| compound | space group | system | method | remark | V/N [Å³/atom] | experimental value |
|---|---|---|---|---|---|---|
| Bi1 In2 O6 Sb1 | Pmn21, #31 | - | PET-OMat-S (machine-learned potential) | - | 14.0 | - |
| A15 Ta3Au | - | under uniaxial strain of +0.5% in the [001] direction | r²SCAN | - | 17.7 | unstrained Ta3Au (Pm-3n): volume = 17.78 Å³/atom (diffraction) |
| Au1 Cl5 Fr2 | P4/mmm, #123 | - | HSE | doubtful: it relaxed to a cell whose proportions differ from the given one's by over 8% | 38.3 | - |
| La1 Pd1 Zn2 | R3m, #160 | - | SevenNet-l3i5 (machine-learned potential) | - | 21.2 | - |